Simulation summary

We ran r2SCAN meta-GGA on La₄LuSc₃O₁₂ (No. 2) and found that its calculated smallest direct gap is 4.365 eV.
We ran DFT (PBE) on CdGeS2 (I4/mcm) (+3.6% biaxial strain in the (001) plane, other dimensions held) and found that its D(EF) is 0.368 states/eV per atom.
When HgZn₅S₆ (No. 6) is calculated with HSE06@PBE, the calculated bandgap energy is 2.42 eV.
When Sn₂SSe₃ (No. 164) (-2% uniaxial strain along [1-100]) is calculated with MACE-MPA-0+D3(BJ) (machine-learned potential), the elastic strain energy is 2.667 meV per atom and the tension-positive uniaxial stress is -1.720 GPa.
We ran rSCAN on CdHgSSe (No. 156) and found that its volume per atom is 27.5 Å³ per atom.
We ran DFT (PBE) on Sr₂HfTaO₆ (No. 123) and found that its enthalpy of formation is -3.11 eV per atom.
We ran DFT (PBEsol) on YRu₃Si₂ (No. 191) (-1.5% biaxial strain in the (10-10) plane) (remark: doubtful) and found that its DOS within ~0.2 eV of EF is 0.764 states/eV per atom.
When PbSbS₂Br (No. 12) (+2% uniaxial strain along [100]) is calculated with SevenNet-l3i5 (machine-learned potential), the volume per atom is 29.9 Å³ per atom.
When HgCd₂S₂Se (No. 156) is calculated with PBE+D3(BJ) (remark: doubtful: it includes the strain energy of another functional's geometry), the enthalpy of formation is -0.47 eV per atom.
When YScAl2N4 (Pmm2) is calculated with DFT (PBEsol) (remark: doubtful: it includes the strain energy of another functional's geometry), the enthalpy of formation is -1.47 eV per atom.
When Pb₂ZrNbO₆ (No. 123) (+2.4% shear strain between [110] and [001]) is calculated with DFT (PBEsol) (remark: doubtful: the cells may differ in a second way, such as a distortion that only some of them made, so their differences needn't come from the stated change), the avg. NN distance rNN is 2.147 Å, the d_min(Pb–first shell) is 2.623 Å and the longest Pb bond length in the first coordination shell is 3.163 Å.
When Sr2InVO6 (Fm-3m) is calculated with r2SCAN meta-GGA, the volume per atom is 12.7 Å³ per atom.
We ran PET-OMat-S (machine-learned potential) on GaAlO₃ (No. 155) (+1.5% shear strain between [11-20] and [1-100]) and found that its elastic strain energy is 0.819 meV per atom and its shear stress τ is 1.842 GPa.
We ran r2SCAN meta-GGA on Ta₅Al₂C₃ (No. 166) (+2% biaxial strain in the (0001) plane) and found that its calculated bandgap energy is 0.00 eV.
We ran SevenNet-l3i5 (machine-learned potential) on TaNb3Co8 (R3m) and found that its minimum optical phonon frequency ω_min at the Γ point (imaginary modes negative) is 43.99 cm-1.
We ran DFT (PBE) on CdHgSTe (No. 123) and found that its DOS within ~0.2 eV of EF is 0.295 states/eV per atom and its Fermi-surface average of vF is 6.962 10⁵ m/s.
When HfTaMoC₃ (No. 15) (-1% uniaxial strain along [010]) is calculated with DFT (PBE), the a-axis length is 5.522 Å, the b-axis length is 9.427 Å, the lattice constant c is 5.510 Å, the calculated density is 12.07 g/cm³, the avg. NN distance rNN is 2.214 Å and the d_min(C–first shell) is 2.196 Å.
When Sn5Ge11 (P3m1) is calculated with r2SCAN meta-GGA, the enthalpy of formation is 0.07 eV per atom.
We ran DFT (PBEsol) on Ru3Rh (P-6m2) (-1.5% biaxial strain in the (0001) plane) (remark: without LO-TO splitting) and found that its highest Γ-point phonon frequency is 270 cm-1.
When Al₂Ga₂NP₃ (No. 160) (at 3 GPa) is calculated with DFT (PBEsol), the ΔV/V is -2.962 %.
When HfWB (No. 156) (on the lattice of HfWC) is calculated with DFT (PBEsol), the Debye temperature from elastic constants is 287.3 K.
When MgSnO2 (P4mm) is calculated with rev-vdW-DF2, the minimum optical phonon frequency ω_min at the Γ point (imaginary modes negative) is 195.8 cm-1.
We ran DFT-LDA on rock-salt nickel oxide (-1.5% biaxial strain in the (001) plane) (remark: not the ground state) and found that its DOS within ~0.2 eV of EF is 0.944 states/eV per atom, its Fermi-surface average of vF is 4.119 10⁵ m/s and its maximum spin magnetic moment on a single atom is 0.000 Bohr magnetons. Measurements on unstrained NiO (rhombohedrally distorted rocksalt, antiferromagnetic, Fm-3m) find an ordered moment of 1.9 μB (for Ni, 7.7 K, neutron powder diffraction).
We ran PET-OMat-S+D3(BJ) (machine-learned potential) on zinc tin nitride (ZnSnN₂) (No. 160) and found that its enthalpy of formation is -0.01 eV per atom.
When Al₃NPAs (No. 156) (-0.75% uniaxial strain along [0001]) is calculated with PBE+D3, the elastic strain energy is 0.422 meV per atom and the tension-positive uniaxial stress is -1.018 GPa.
We ran DFT-LDA on InSbSe₃ (No. 160) (-0.75% biaxial strain in the (0001) plane) (remark: doubtful: the gap is so narrow that the bands may be inverted) and found that its CBM effective mass is 0.21 m_0.
When B1 barium sulfide is calculated with DFT-LDA, the ε∞ (isotropic average) is 5.220, the n∞ (orientational average) is 2.285 and the birefringence (ne − no) is 0.000. In experiments on it, the electronic permittivity is 4.64 (rock-salt) and the refractive index is 2.155 (B1, rock salt, at 589 nm).
We ran r2SCAN meta-GGA on SnWO5 (I4mm) (remark: doubtful) and found that its mh* (harmonic average over directions) is 1.508 m_0.
We ran DFT (PBE) on K₂LiOs₂O₆ (No. 148) (-2.4% uniaxial strain along [0001], other dimensions held) and found that its maximum spin magnetic moment on a single atom is 0.371 Bohr magnetons, its elastic strain energy is 3.593 meV per atom and its tension-positive uniaxial stress is -3.019 GPa.
We ran PET-OMat-S (machine-learned potential) on NiAs-type AlP (P63/mmc) (-0.5% biaxial strain in the (0001) plane) (remark: without LO-TO splitting) and found that its highest Γ-point phonon frequency is 392 cm-1.
We ran r2SCAN meta-GGA on TiTaO₄ (No. 65) and found that its total magnetic moment per atom is 0.14 Bohr magnetons per atom.
When LiMo₃S₆ (No. 164) is calculated with PBE+D3(BJ), the DOS within ~0.2 eV of EF is 0.555 states/eV per atom.